Simulation summary

4H-MnBaO<sub>3</sub>, +3% isotropic strain within the (11-20) plane by PET-OMat-S (machine-learned potential) (remark: not the ground state) → average volume per atom 14.0 A^3/atom [measured: unstrained MnBaO3 (R-3m): volume = 12.93 Å³/atom (diffraction)]
orthorhombic W<sub>3</sub>C (Pnma), -2.4% (010) biaxial strain, out-of-plane dimension fixed by MACE-MPA-0 (machine-learned potential) → ΔE vs. the undeformed cell 35.74 meV per atom, average in-plane stress (σ<sub>xx</sub> + σ<sub>yy</sub>)/2 (tensile > 0) -19.33 GPa